Simulation summary

In the lab, CsGeI3 (R3m) shows a volume of 42.79 Å³/atom (293 K, diffraction). LAK gives rhombohedral cesium germanium iodide a V/N of 46.9 A^3/atom.